Computed values

Crystal & Space group & lab value & Functional & Result \\
\hline
SrMg & Pm-3m & - & linear response in PBEsol & dimensionless e-ph coupling constant 0.32 \\
wurtz-stannite Cu2CdSiS4 & - & volume = 19.24 Å³/atom (diffraction) & r²SCAN & volume 19.1 Å^3/atom \\
Sr3PdGa5 & P-62m & - & GGA-PBEsol & volume 24.2 Å^3/atom \\
Si2B3O4N3 & Cm & - & r²SCAN & net magnetization 0.00 μB/atom \\
Li3Pt2Bi2 & I-42d & - & r2SCAN+rVV10 & ΔEf -0.53 eV/atom \\
ThSe2Cl2 & C2/m & - & r2SCAN+rVV10 & calculated density 5.21 g/cm3; ΔE vs. competing phases 31 meV/atom; cohesive energy Ec 4.77 eV/atom \\
Ba3Sc2O6 & I4/mmm & - & r²SCAN & static dielectric constant 18.5 \\
xenotime-type lutetium orthophosphate & - & - & r²SCAN & net magnetization 0.00 μB/atom \\